trigonal AuCu2InSn4 (P-3m1, trigonal)
functional: r2SCAN meta-GGA
lattice constant a: 4.350 angstrom
lattice parameter c: 10.77 angstrom
ρ: 8.603 g/cm^3
⟨d_NN⟩: 2.707 angstrom

Cd3PtGa3Ge2 (P-62m)
functional: r2SCAN meta-GGA
lattice constant a: 6.980 angstrom
lattice parameter c: 4.070 angstrom
ρ: 8.577 g/cm^3
⟨d_NN⟩: 2.703 angstrom
shortest Ga–neighbor distance in the first coordination shell: 2.663 angstrom
maximum first-shell Ga–neighbour separation r_max: 3.216 angstrom

rhombohedral MoH3F3 (R3m, rhombohedral)
functional: HSE06+D3
lattice constant a: 6.446 angstrom
lattice parameter c: 4.835 angstrom
ρ: 4.465 g/cm^3
⟨d_NN⟩: 1.767 angstrom
shortest F–neighbor distance in the first coordination shell: 2.075 angstrom
maximum first-shell F–neighbour separation r_max: 2.302 angstrom

monoclinic ordered WTe1.75S0.25 (Pm, monoclinic), under biaxial strain of -1.5% in the (001) plane
functional: r2SCAN+D3(BJ)
lattice constant a: 6.073 angstrom
lattice parameter b: 3.402 angstrom
lattice parameter c: 14.36 angstrom
ρ: 9.302 g/cm^3
⟨d_NN⟩: 2.678 angstrom
shortest W–neighbor distance in the first coordination shell: 2.501 angstrom

orthorhombic lutetium orthotantalate (Cmc21, orthorhombic), uniaxial strain ε = +2% along [001]
functional: r2SCAN meta-GGA
lattice constant a: 3.805 angstrom
lattice parameter b: 15.23 angstrom
lattice parameter c: 5.467 angstrom
ρ: 8.802 g/cm^3
⟨d_NN⟩: 1.998 angstrom
shortest Ta–neighbor distance in the first coordination shell: 1.862 angstrom
expt.: unstrained LuTaO4 (phase not stated): density = 9.75 g/cm³

In3GaP3Sb (Cm), +1.5% uniaxial strain along [010]
functional: r2SCAN meta-GGA
lattice constant a: 13.91 angstrom
lattice parameter b: 4.263 angstrom
lattice parameter c: 7.279 angstrom
ρ: 4.915 g/cm^3
⟨d_NN⟩: 2.518 angstrom
shortest P–neighbor distance in the first coordination shell: 2.385 angstrom

C16H11N3 (P-1), at 4 GPa
functional: HSE06+D3
lattice constant a: 8.022 angstrom
lattice parameter b: 8.108 angstrom
lattice parameter c: 8.464 angstrom
ρ: 1.677 g/cm^3
⟨d_NN⟩: 1.155 angstrom
shortest H–neighbor distance in the first coordination shell: 1.073 angstrom

Pd2Cu13 (P-1), -1.5% biaxial strain in the (001) plane
functional: r2SCAN meta-GGA
lattice constant a: 5.634 angstrom
lattice parameter b: 5.682 angstrom
lattice parameter c: 6.316 angstrom
ρ: 9.724 g/cm^3
⟨d_NN⟩: 2.491 angstrom
shortest Cu–neighbor distance in the first coordination shell: 2.454 angstrom

triclinic C4H5IN2O (P-1, triclinic), under biaxial strain of -4.5% in the (010) plane
functional: HSE06+D3
lattice constant a: 5.980 angstrom
lattice parameter b: 7.417 angstrom
lattice parameter c: 7.400 angstrom
ρ: 2.478 g/cm^3
⟨d_NN⟩: 1.239 angstrom
shortest O–neighbor distance in the first coordination shell: 1.341 angstrom
expt.: C4H5IN2O (P-1): a = 6.526, b = 7.349, c = 7.64 Å (single crystal, 293 K, single-crystal diffraction, on the paper's own axes)

monoclinic CuCoP2O7 (C2, monoclinic), external pressure of 8 GPa
functional: r2SCAN meta-GGA
lattice constant a: 6.442 angstrom
lattice parameter b: 8.096 angstrom
lattice parameter c: 4.424 angstrom
ρ: 4.409 g/cm^3
⟨d_NN⟩: 1.596 angstrom

α-silver antimony disulfide (C2/c, monoclinic), under biaxial strain of -2.4% in the (100) plane
functional: r2SCAN meta-GGA
lattice constant a: 13.08 angstrom
lattice parameter b: 4.504 angstrom
lattice parameter c: 12.95 angstrom
ρ: 5.164 g/cm^3
⟨d_NN⟩: 2.457 angstrom
shortest S–neighbor distance in the first coordination shell: 2.386 angstrom
expt.: AgSbS2 (C2/c): a = 12.859, c = 13.227 Å (295 K, powder XRD, on the paper's own axes); unstrained AgSbS2 (miargyrite, C2/c): density = 5.2 g/cm³

Ti4TaAl5 (P4/mmm)
functional: r2SCAN meta-GGA
lattice constant a: 2.812 angstrom
lattice parameter c: 20.43 angstrom
ρ: 5.214 g/cm^3
⟨d_NN⟩: 2.812 angstrom
shortest Ta–neighbor distance in the first coordination shell: 2.812 angstrom
maximum first-shell Ta–neighbour separation r_max: 2.883 angstrom

rhombohedral ordered Ba0.5Ca0.5Zn (R3m, rhombohedral)
functional: r2SCAN meta-GGA
remark: doubtful: the k-mesh, or the interpolation on it, may be too coarse
lattice constant a: 4.476 angstrom
lattice parameter c: 23.27 angstrom

tetragonal CaMnSb2 (P4/nmm, tetragonal)
functional: r2SCAN meta-GGA
lattice constant a: 4.335 angstrom
lattice parameter c: 11.12 angstrom
ρ: 5.379 g/cm^3
⟨d_NN⟩: 2.971 angstrom
shortest Sb–neighbor distance in the first coordination shell: 2.754 angstrom
maximum first-shell Sb–neighbour separation r_max: 3.308 angstrom
expt.: CaMnSb2 (SrZnSb2 type, Pnma): density = 5.43 g/cm³ (single crystal, X-ray density, X-ray diffraction)

tetragonal HfTa2WO10 (P4, tetragonal), external pressure of 10 GPa
functional: HSE06 hybrid DFT
lattice constant a: 6.651 angstrom
lattice parameter c: 3.891 angstrom
ρ: 8.529 g/cm^3
⟨d_NN⟩: 1.832 angstrom
mean distance between the tantalum site and the 4 closest atoms: 1.845 angstrom

orthorhombic C16H8S3 (P212121, orthorhombic)
functional: r2SCAN+D3(BJ)
lattice constant a: 3.850 angstrom
lattice parameter b: 7.528 angstrom
lattice parameter c: 41.21 angstrom
ρ: 1.648 g/cm^3
⟨d_NN⟩: 1.245 angstrom
expt.: a = 3.883, b = 7.594, c = 41.63 Å (173 K, diffraction, on the paper's own axes)

orthorhombic potassium metaaluminate, under biaxial strain of -0.8% in the (001) plane
functional: r2SCAN meta-GGA
lattice constant a: 5.375 angstrom
lattice parameter b: 10.80 angstrom
lattice parameter c: 15.58 angstrom
ρ: 2.881 g/cm^3
⟨d_NN⟩: 2.000 angstrom
shortest O–neighbor distance in the first coordination shell: 1.754 angstrom
expt.: KAlO2 (Pbca): a = 5.433, b = 10.924, c = 15.469 Å (295 K, Guinier-Hägg X-ray powder diffraction, on the paper's own axes)

orthorhombic Mn2B2Si (Cmmm, orthorhombic)
functional: DFT (PBEsol)
lattice constant a: 2.919 angstrom
lattice parameter b: 10.64 angstrom
lattice parameter c: 2.713 angstrom
ρ: 6.291 g/cm^3
⟨d_NN⟩: 1.986 angstrom

HfWO5 (C2/m), -0.5% uniaxial strain along [001]
functional: r2SCAN meta-GGA
lattice constant a: 7.721 angstrom
lattice parameter b: 7.799 angstrom
lattice parameter c: 6.811 angstrom
ρ: 7.468 g/cm^3
⟨d_NN⟩: 1.885 angstrom
shortest O–neighbor distance in the first coordination shell: 1.846 angstrom

hexagonal YRu2Cd3 (P6/mmm, hexagonal), external pressure of 10 GPa
functional: r2SCAN meta-GGA
lattice constant a: 5.313 angstrom
lattice parameter c: 4.535 angstrom
ρ: 9.412 g/cm^3
⟨d_NN⟩: 2.752 angstrom
shortest Y–neighbor distance in the first coordination shell: 3.067 angstrom
maximum first-shell Y–neighbour separation r_max: 3.067 angstrom

Sr2MnWO6 (P21/c), +2.4% biaxial strain in the (100) plane
functional: HSE06 hybrid DFT
remark: not the ground state
lattice constant a: 5.639 angstrom
lattice parameter b: 5.828 angstrom
lattice parameter c: 10.04 angstrom
ρ: 6.367 g/cm^3
⟨d_NN⟩: 2.069 angstrom
shortest W–neighbor distance in the first coordination shell: 1.920 angstrom
expt.: Sr2MnWO6 (P21/c): a = 5.68, b = 5.672 Å (295 K, neutron powder diffraction, on the paper's own axes); unstrained Sr2MnWO6 (cubic, (NH4)3FeF6 type, Fm-3m): density = 6.59 g/cm³ (calculated from lattice constant)

tetragonal TiNi4Al5 (P4/mmm, tetragonal), under biaxial strain of -2% in the (001) plane
functional: r2SCAN meta-GGA
lattice constant a: 2.801 angstrom
lattice parameter c: 15.76 angstrom
ρ: 5.607 g/cm^3
⟨d_NN⟩: 2.498 angstrom
shortest Al–neighbor distance in the first coordination shell: 2.463 angstrom
maximum first-shell Al–neighbour separation r_max: 2.468 angstrom

ScAuGa (P-6m2)
functional: r2SCAN meta-GGA
lattice constant a: 4.400 angstrom
lattice parameter c: 3.282 angstrom
ρ: 9.408 g/cm^3
⟨d_NN⟩: 2.701 angstrom
min. NN distance for Au: 2.540 angstrom

monoclinic NbPtS2Se2 (Pm, monoclinic), external pressure of 4 GPa
functional: r2SCAN+D3(BJ)
lattice constant a: 5.535 angstrom
lattice parameter b: 3.475 angstrom
lattice parameter c: 5.866 angstrom
ρ: 7.507 g/cm^3
⟨d_NN⟩: 2.450 angstrom
shortest Pt–neighbor distance in the first coordination shell: 2.383 angstrom